Within DFT-LDA, Ir4Fe [C2/m] (under 8 GPa pressure) is found to have a net spin moment of 0.0 μB/atom.
V2Cr2Al5 [Immm] (-1% (001) biaxial strain) was studied in optPBE-vdW, where its net spin moment equals 0.2 μB/atom.
Within r²SCAN, MnSO4 [Cmcm] is found to have a net spin moment of 0.8 μB/atom.
Within GGA-PBEsol, V3Mn4Si [R-3m] ([1-100] axis strained uniaxially by -2%) is found to have a net spin moment of 0.1 μB/atom.
Within PBEsol+SOC, CeMn3B2 [P6/mmm] is found to have a net spin moment of 0.6 μB/atom.
Ti6Cr5Al [Immm] was studied in MS-PBEl, where its net spin moment equals 0.6 μB/atom.
MnPtCoSn [F-43m] (under 4 GPa pressure) was studied in GGA-PBEsol, where its net spin moment equals 1.3 μB/atom.
SrRhO3 [Imma] was studied in BLYP, where its net spin moment equals 0.2 μB/atom.
Fe2PbSi [P4/mmm] was studied in PBEsol+SOC, where its net spin moment equals 0.8 μB/atom.
CeAuOS [Cmme] (+1.8% shear strain between [010] and [001]) was studied in GGA-PBEsol, where its net spin moment equals 0.2 μB/atom.
Within DFT-LDA, CaFe2Si2 [I4/mmm] is found to have a net spin moment of 0.0 μB/atom.
Within GGA-PBEsol, VCo2Ga [Pm-3m] is found to have a net spin moment of 0.5 μB/atom. Experiment gives VCo2Ga (L2_1 cubic full Heusler, Fm-3m) a saturation moment per atom of 0.4825 μB (0 K, vibrating sample magnetometry).